DFT results

When SiC (P63mc) is measured, the volume is 10.36 Å³/atom (6-layer polytype, diffraction). When 6H-carborundum is calculated with DFT-PBEsol, the cell volume per atom is 10 Å^3/atom.

When ZnSc2Au (space group Fm-3m) is calculated with PET-OMAD-S (machine-learned potential), the cell volume per atom is 18 Å^3/atom.